First-principles data

Formula  Symmetry  System  Theory  Lattice constant a [Å]  Lattice constant b [Å]  Lattice constant c [Å]  Density [g/cm³]  Mean distance to the nearest neighbour [Å]  Shortest distance from Si to its first shell of neighbours [Å]  experimental value
BaSiO3  P212121  -1.2% biaxial strain in the (100) plane  r²SCAN  4.622  5.550  12.33  4.484  1.814  1.599  BaSiO3 (P212121): a = 4.58, b = 5.611, c = 12.431 Å (XRD, on the paper's own axes); unstrained BaSiO3 (orthorhombic, P212121): density = 4.399 g/cm³ (298 K)